Q: What does HSE06 give for CrIr2Sn (space group Fm-3m)?
A: The magnetic moment per atom is 1.02 μB/atom.

Q: What does PBEsol give for EuC2 (space group C2/c)?
A: The magnetic moment per atom is 2.26 μB/atom.
As measured, EuC2 (I4/mmm) has a saturation moment per atom of 2.333 μB (magnetization).

Q: What does PBEsol give for AsMnOZn (space group P4/nmm) (spins 90° spiral)?
A: The magnetic moment per atom is 0.00 μB/atom.

Q: What does HSE06+D3 give for C4H12Br4CuN2 (space group C2/c) (at 6 GPa)?
A: The magnetic moment per atom is 0.04 μB/atom.

Task: estimate the PBEsol result for Fe2ZnGa (space group I4/mmm).
Answer: magnetic moment per atom 0.00 μB/atom

Task: estimate the r²SCAN-L result for SrNi3O4 (space group Cmmm).
Answer: magnetic moment per atom 0.25 μB/atom

Q: What does PBEsol give for GaHgMn2 (space group P4/mmm)?
A: The magnetic moment per atom is 1.39 μB/atom.

Task: estimate the r2SCAN result for Fe7Co3PdNi3 (space group P4mm) (+3.6% shear strain between [001] and [100]).
Answer: magnetic moment per atom 1.97 μB/atom

Q: What does r2SCAN give for C2Cr3Hf4N5 (space group R3m)?
A: The magnetic moment per atom is 0.56 μB/atom.

Task: estimate the PBEsol+U result for FeIn2O6Sn (space group R-3) (spins ferromagnetic).
Answer: magnetic moment per atom 0.43 μB/atom

Q: What does PBEsol give for Co2HfIn2Ir2Zr (space group P-4m2) (-2.4% biaxial strain in the (001) plane)?
A: The magnetic moment per atom is 0.18 μB/atom.

Q: What does r2SCAN give for BaTiRuO6 (space group P312)?
A: The magnetic moment per atom is 0.22 μB/atom.